Simulation summary

According to HSEsol, the (101̄0) surface of CaMgS₂ (calcium magnesium sulfide) (R3̄m) (6.7 Å film) has a valence band maximum below the vacuum level of 5.72 eV.
According to PBE+D3(BJ), a free-standing 2D crystal of ordered Ga₀.₅Al₀.₅Te (P3m1) (2 layers) (remark: doubtful) has a valence band maximum below the vacuum level of 4.65 eV.
At the PBE+D3 level, a (11-20) film of CdZn3S4 (about 8 Å thick (on the ordered crystal's own axes)) shows a valence band maximum below the vacuum level of 6.20 eV.
When GeS (orthorhombic layered, Pnma) is measured, the ionisation energy is 5.74 eV (XPS). At the PBE0@PBE level, a free-standing 2D crystal of orthorhombic germanium monosulfide (Pnma) (1 layer) shows a valence band maximum below the vacuum level of 5.65 eV.
According to GGA-PBEsol, the (112̄0) surface of SnCd₂Se₂Te (P3̄m1) (4.2 Å film) has a valence band maximum below the vacuum level of 5.35 eV.
At the HSE06@PBE level, the (110) surface of Na₃Li₃Cl₄I₂ (P2/m) (6.9 Å film) shows a valence band maximum below the vacuum level of 6.81 eV.
According to HSE, the (101̄0) surface of SnSi₅C₆ (P31m) (14.3 Å film) has a valence band maximum below the vacuum level of 6.39 eV.
According to HSE06+D3(BJ), the (110) surface of 3C-SiC (F-43m) (9.2 Å film, hydrogen-capped) has a valence band maximum below the vacuum level of 5.75 eV.
According to r²SCAN, a free-standing 2D crystal of MnPtSe₄ (manganese platinum selenide) has a valence band maximum below the vacuum level of 5.63 eV.
According to r²SCAN, the (110) surface of ordered GaSe₀.₅S₀.₅ (Pmn2₁) (10.4 Å film) has a valence band maximum below the vacuum level of 5.81 eV.
According to r²SCAN, the (112̄0) surface of In₂Ga₂AlSb₅ (indium gallium aluminum antimonide) (R3m) (9.0 Å film) has a valence band maximum below the vacuum level of 4.85 eV.
At the LDA level, a neutral vacancy on the oxygen sublattice in a sheet of chromium(III) oxychloride (24-atom cell) shows a valence band maximum below the vacuum level of 5.51 eV.
According to GGA-PBEsol, the (101) surface of tetragonal zirconia (8.8 Å film) has a valence band maximum below the vacuum level of 6.82 eV.
At the GGA-PBEsol level, the (001) surface of YGaO₃ (yttrium gallium oxide) (C2/m) (6.0 Å film) shows a valence band maximum below the vacuum level of 6.42 eV.
At the GGA-PBE level, the (110) surface of α-tin (Fd3̄m) (9.2 Å film, hydrogen-capped) shows a valence band maximum below the vacuum level of 4.51 eV.
According to LDA, the (010) surface of monoclinic gallium(III) selenide (12.0 Å film) has a valence band maximum below the vacuum level of 5.56 eV.
According to PBE0@PBE, a free-standing 2D crystal of 1T-hafnium disulfide (1 layer) has a valence band maximum below the vacuum level of 7.24 eV.
According to LDA, the (010) surface of Ga₃Al₃As₃Bi₂Sb (Cm) (6.4 Å film) has a valence band maximum below the vacuum level of 4.95 eV.
At the LDA level, a free-standing 2D crystal of ordered Mg₀.₅Zn₀.₅I₂ (P2/m) (1 layer) shows a valence band maximum below the vacuum level of 6.45 eV.
At the HSE level, a free-standing 2D crystal of AlIn₅Te₃Se₃ (remark: doubtful) shows a valence band maximum below the vacuum level of 5.98 eV.
According to GGA-PBE, a sheet of HfNCl (Pmmn) (1 layer) has a valence band maximum below the vacuum level of 6.16 eV.
Experimentally, ZrSe2 (P-3m1) has an ionisation energy of 6.12 eV (single crystal, (001) face, photoemission). At the GGA-PBE level, a sheet of ZrSe2 (P63/mmc) (3 layers) shows a valence band maximum below the vacuum level of 5.77 eV.
According to PBE+D3, the (100) surface of In3Ga2P5 (I-4m2) (6.1 Å film) has a valence band maximum below the vacuum level of 5.24 eV.
At the PBE+D4 level, the (010) surface of BaGa₂As₂ (barium gallium arsenide) (P2₁/c) (19.7 Å film) shows a valence band maximum below the vacuum level of 3.52 eV.
At the r2SCAN+D4 level, the (110) surface of chalcopyrite silver gallium sulfide (I4̄2d) (18.0 Å film) shows a valence band maximum below the vacuum level of 6.17 eV.
According to LDA, the (112̄0) surface of MgHgZnS₃ (magnesium mercury zinc sulfide) (P3m1) (7.9 Å film) has a valence band maximum below the vacuum level of 6.24 eV.
At the LDA level, the (112̄0) surface of zinc tin nitride (R3m) (3.4 Å film) shows a valence band maximum below the vacuum level of 5.76 eV.
According to GGA-PBE, the (100) surface of ordered Hf₀.₅Ti₀.₅O₂ (P4̄2₁m) (9.5 Å film) has a valence band maximum below the vacuum level of 7.53 eV.
According to HSE06@PBE, the (10-10) surface of ZrSiC2 (P63mc) (14.2 Å film) has a valence band maximum below the vacuum level of 3.50 eV.
At the HSE level, the (001) surface of cesium triiodide (Pnma) (15.7 Å film) shows a valence band maximum below the vacuum level of 6.79 eV.
At the WC level, the (11-20) surface of MgCd2Te3 (P3m1) (9.3 Å film) shows a valence band maximum below the vacuum level of 5.53 eV.
According to GGA-PBEsol, the (100) surface of In3P2Sb (I-4m2) (6.5 Å film) has a valence band maximum below the vacuum level of 4.70 eV.